{"formula": "hexagonal Cu2H2Th", "sg": "P6/mmm", "case": "neutral v_Th center, 30-atom cell, from the pure elements", "xc": "r²SCAN+SOC", "remark": "doubtful: it includes the strain energy of another functional's geometry", "defect formation energy [eV]": 4.51}
{"formula": "monoclinic ordered In0.5Ga0.5S0.125Se0.875", "sg": "Pm", "xc": "SevenNet-0+D3(BJ) (machine-learned potential)", "energy of formation [eV/atom]": -0.53}
{"formula": "AlPb", "sg": "C2/m", "case": "(100) surface, 5.3 Å film", "xc": "EAM (force field)", "surface energy [J/m2]": 0.50}
{"formula": "CoNi3O6", "sg": "R3", "xc": "r²SCAN", "density of states within about 0.4 eV of the Fermi level [states/eV per atom]": 0.342, "spin polarisation near the Fermi level [%]": 97.23, "largest spin moment on one atom [μB]": 1.247}
{"formula": "cubic boron monoarsenide", "sg": "F-43m", "xc": "r²SCAN", "volume [Å³/atom]": 13.7, "measured": "volume 13.63 Å³/atom (diffraction)"}
{"formula": "(11-20)-oriented rhombohedral CrNaSe2 surface", "sg": "R-3m", "case": "5.6 Å film", "xc": "GGA-PBEsol", "largest spin moment on one atom [μB]": 2.927}
{"formula": "AuInSn2", "sg": "P-6m2", "case": "Zn substituting for Au, 25% Zn", "xc": "GGA-PBEsol", "remark": "doubtful", "density of states within about 0.4 eV of the Fermi level [states/eV per atom]": 0.517}
{"formula": "Cl2Cu2P2W", "case": "atomically thin sheet", "xc": "r²SCAN", "remark": "doubtful", "electron affinity [eV]": 3.67}
{"formula": "(100)-oriented tetragonal As2BaCuRu surface", "sg": "I-4m2", "case": "8.3 Å film", "xc": "vdW-DF-cx", "density of states within about 0.2 eV of the Fermi level [states/eV per atom]": 0.609}
{"formula": "(010)-oriented monoclinic ordered Sn0.5Ge0.5O2 surface", "sg": "P2_1/c", "case": "7.0 Å film", "xc": "GGA-PBEsol", "surface energy [J/m2]": 1.16}
{"formula": "orthorhombic ordered Hf0.25Zr0.25Ti0.5O2", "sg": "Pmm2", "case": "P_O center (site 4 of 8), 1 in 16", "xc": "GGA-PBE", "calculated widest gap near the Fermi level [eV]": 0.755, "calculated gap between filled and empty levels [eV]": 0.755}
{"formula": "Cd2HgSSe2", "sg": "Imm2", "case": "(100) surface, 6.4 Å film", "xc": "GGA-PBEsol", "mean distance to the nearest neighbour [Å]": 2.546, "distance between the film's outermost nuclei [Å]": 4.764}
{"formula": "tetragonal ordered Si0.5Ge0.5C", "sg": "P-4m2", "xc": "HSE", "calculated widest gap near the Fermi level [eV]": 2.292, "calculated gap between filled and empty levels [eV]": 2.292}
{"formula": "(10-10)-oriented trigonal PbS3Sn2 surface", "sg": "P-3m1", "case": "3.6 Å film", "xc": "GGA-PBEsol", "calculated smallest direct gap [eV]": 0.464}
{"formula": "rhombohedral Al5Ga2", "sg": "R-3m", "case": "Pb_Al center (site 2 of 3), 5% Pb", "xc": "GGA-PBE", "density of states within about 0.4 eV of the Fermi level [states/eV per atom]": 0.396}
{"formula": "(110)-oriented fluorite-type strontium difluoride surface", "case": "12.0 Å film", "xc": "DFT-LDA", "calculated smallest direct gap [eV]": 5.760}